We ran GFN1-xTB (tight binding) on SnGe [Pmma] (at 6 GPa) and found that its volume is 26.2 Å³/atom.
We ran PBE on GeSiO4 [Ima2, orthorhombic] and found that its volume is 21.0 Å³/atom.
Experimentally, TaS2 (Fmm2) has a volume of 35.06 Å³/atom (diffraction). We ran PBE+D3(BJ) on 3R-TaS2 and found that its volume is 18.7 Å³/atom.
When Al2PSb [Ima2, orthorhombic] is calculated with PBE, the volume is 25.2 Å³/atom.
When MgZnO2 [R-3m, rhombohedral] (biaxial ε∥ = -3%, (0001) plane) is calculated with rigid-ion Morse (force field), the volume is 8.9 Å³/atom.
We ran PET-OMAD-S (machine-learned potential) on pyrite-type CdSe2 [Pa-3, cubic] and found that its volume is 24.1 Å³/atom.
We ran PBEsol on Ti3GeO8 [P2, monoclinic] and found that its volume is 9.9 Å³/atom.
We ran MACE-MPA-0 (machine-learned potential) on Sr4SeS3 [Pm-3m, cubic] and found that its volume is 28.7 Å³/atom.
We ran SevenNet-0 (machine-learned potential) on Ti3Co3Ge2Si [P-6, hexagonal] (biaxial ε∥ = -2%, (0001) plane) and found that its volume is 13.3 Å³/atom.
We ran AM05 on NaYCdN2 [P-4m2] and found that its volume is 19.9 Å³/atom.
We ran RPBE on Ga2AlP2Sb [P3m1] and found that its volume is 24.5 Å³/atom.
When BaCaTi2O6 [P4/mmm, tetragonal] (+0.75% uniaxial strain parallel to [100]) is calculated with rigid-ion Morse (force field), the volume is 12.1 Å³/atom.
Experimentally, CuTe (Pmmn) at ambient pressure has a volume of 21.37 Å³/atom (diffraction). When CuTe [P63/mmc] (at 2.5 GPa) is calculated with optB88-vdW, the volume is 25.3 Å³/atom.
We ran PBE+D3(BJ) on HfZr2TaSe8 [C2/m, monoclinic] and found that its volume is 23.3 Å³/atom.
When MoAsI [Pnma, orthorhombic] (biaxial ε∥ = -0.5%, (001) plane) is calculated with PBE+D3(BJ), the volume is 22.0 Å³/atom.
When BiSbS3 [Cm] is calculated with PET-MAD-S 1.6+D3(BJ) (machine-learned potential), the volume is 25.0 Å³/atom.
We ran PBEsol on FeCo2NiB2 [Cm, monoclinic] (biaxial ε∥ = +1%, (010) plane) and found that its volume is 8.6 Å³/atom.
In experiments on unstrained NaBr (Fm-3m), the volume is 26.65 Å³/atom (305 K, diffraction). When NaCl-type NaBr (biaxial ε∥ = +2.4%, (001) plane) is calculated with PBE+D3(BJ), the volume is 26.8 Å³/atom.
As measured, Ru (P63/mmc) has a volume of 13.57 Å³/atom (diffraction). We ran LDA on Ru [Im-3m, cubic] and found that its volume is 13.5 Å³/atom.
In experiments on unstrained Fe5Si3 (P63/mcm), the volume is 11.58 Å³/atom (diffraction). When Fe5Si3 [P63/mcm, hexagonal] (biaxial ε∥ = +1%, (0001) plane) is calculated with CHGNet 0.3.0 (machine-learned potential), the volume is 11.2 Å³/atom.
When Sn2SSe [R-3m] is calculated with PBE, the volume is 26.4 Å³/atom.
We ran PBE on HfNbN2 [Pmma, orthorhombic] and found that its volume is 11.3 Å³/atom.
We ran PBE on Li2GaAlO4 [C2/m, monoclinic] and found that its volume is 8.7 Å³/atom.
We ran GFN1-xTB (tight binding) on SiGe [P-6m2, hexagonal] (-1% uniaxial strain parallel to [11-20]) and found that its volume is 23.1 Å³/atom.
We ran PBEsol on Mn2CoPd [P4/mmm] (+2% uniaxial strain along [001]) and found that its volume is 12.9 Å³/atom.
When Rb4Pd3Ni3S8 [C2, monoclinic] (biaxial ε∥ = +2%, (001) plane) is calculated with r²SCAN, the volume is 24.3 Å³/atom.
We ran PET-OMAD-S (machine-learned potential) on Sc2AlN3 [C2/m, monoclinic] and found that its volume is 10.3 Å³/atom.
When BaAl2HfO6 [P4/mmm, tetragonal] is calculated with MACE-MPA-0 (machine-learned potential), the volume is 10.8 Å³/atom.
As measured, SrO (Fm-3m) has a volume of 17.19 Å³/atom (298 K, diffraction). When SrO [P4/nmm, tetragonal] is calculated with r²SCAN+rVV10, the volume is 16.3 Å³/atom.
When B4SbAs3 [P-43m, cubic] is calculated with PBEsol, the volume is 14.7 Å³/atom.
We ran PBE on SiGe5N8 [Pm, monoclinic] and found that its volume is 12.4 Å³/atom.
When Ga5As3Sb2 [R3m, rhombohedral] (biaxial ε∥ = +2.4%, (11-20) plane) is calculated with r²SCAN, the volume is 26.1 Å³/atom.